Calculated properties

According to r²SCAN, Sc2Al3SiGe in P-1 (P-1 order with 0% unlike pairs) has a volume of 17.3 Å³ per atom. According to SG4, Hf$_{2}$Ti$_{4}$AuSb in Pm, #6 has a volume of 17.8 Å³ per atom. At the PET-MAD-S 1.6 (machine-learned potential) level, Rb$_{2}$PtF$_{6}$ in P-3m1, #164 shows a volume of 16.2 Å³ per atom. When ZnSe (F-43m) is measured, the volume is 22.76 Å³/atom (diffraction). At the r²SCAN level, ZnSe in P4$_{2}$/mnm, #136 shows a volume of 23.9 Å³ per atom. At the PET-OMAD-S (machine-learned potential) level, TaNbVN3 in P3m1 (+1% biaxial strain in the (0001) plane) shows a volume of 10.1 Å³ per atom. At the GGA-PBEsol level, Ge$_{6}$Se$_{5}$Te in C2/m, #12 shows a volume of 22.1 Å³ per atom. As measured, unstrained As2Se3 (C2/m) has a volume of 23.13 Å³/atom (diffraction). According to PET-OMAD-S+D3(BJ) (machine-learned potential), As$_{2}$Se$_{3}$ in C2/m, #12 (uniaxial strain ∥ [010]: -2%) has a volume of 21.2 Å³ per atom. According to rVV10, WGe in P4/nmm, #129 has a volume of 16.0 Å³ per atom. According to mBEEF, NiAgCuAl in Pmmm, #47 (biaxial ε$_{∥}$ = +1%, (001) plane) has a volume of 13.1 Å³ per atom. According to EAM (force field), W4Ni3 in P6/mmm has a volume of 14.2 Å³ per atom. At the PET-OMat-S (machine-learned potential) level, CdZn$_{4}$Se$_{2}$Te$_{3}$ in C2/m, #12 (P = 1.5 GPa) shows a volume of 23.0 Å³ per atom. At the MACE-MPA-0 (machine-learned potential) level, Sr$_{2}$TiPtO$_{6}$ in P4/mcc, #124 shows a volume of 12.6 Å³ per atom. According to MACE-MPA-0 (machine-learned potential), Na$_{2}$TaVS$_{4}$ in P-6, #174 has a volume of 17.7 Å³ per atom. At the PET-MAD-S 1.6+D3(BJ) (machine-learned potential) level, Ag2In4BiSbSe4 in C222 shows a volume of 30.2 Å³ per atom. At the GGA-PBEsol level, InScO$_{3}$ in P6$_{3}$/mmc, #194 shows a volume of 12.8 Å³ per atom. According to GFN1-xTB (tight binding), Ga$_{3}$PAs$_{2}$ in C2/m, #12 (C2/m chemical order, 50% hetero-pairs) has a volume of 19.2 Å³ per atom. In the lab, MnCo2Si (Fm-3m) shows a volume of 11.09 Å³/atom (diffraction). According to TPSS, Heusler MnCo$_{2}$Si in Fm-3m, #225 has a volume of 10.8 Å³ per atom. According to SevenNet-0 (machine-learned potential), Mn$_{2}$NiIn$_{3}$ in P4/mmm, #123 has a volume of 17.3 Å³ per atom. At the PET-OMat-S (machine-learned potential) level, In$_{3}$GaAs$_{2}$Sb$_{2}$ in Pmm2, #25 (uniaxial strain ∥ [010]: -0.5%) shows a volume of 31.4 Å³ per atom. At the GGA-PBEsol level, FeSbO4 in I41md (+1.2% biaxial strain in the (001) plane) shows a volume of 11.2 Å³ per atom. According to MACE-MPA-0 (machine-learned potential), Ge$_{5}$Si$_{4}$C in Imm2, #44 (biaxial ε$_{∥}$ = -3%, (001) plane) has a volume of 19.0 Å³ per atom. At the rev-vdW-DF2 level, Te$_{2}$Se in R3m, #160 (biaxial ε$_{∥}$ = -1.2%, (0001) plane) shows a volume of 30.2 Å³ per atom. According to SevenNet-0 (machine-learned potential), TiCo2IrSi5 in P3m1 (+1% biaxial strain in the (0001) plane) has a volume of 14.3 Å³ per atom. At the GGA-PBEsol level, Cu$_{2}$FeAlO$_{4}$ in P-3m1, #164 shows a volume of 9.8 Å³ per atom.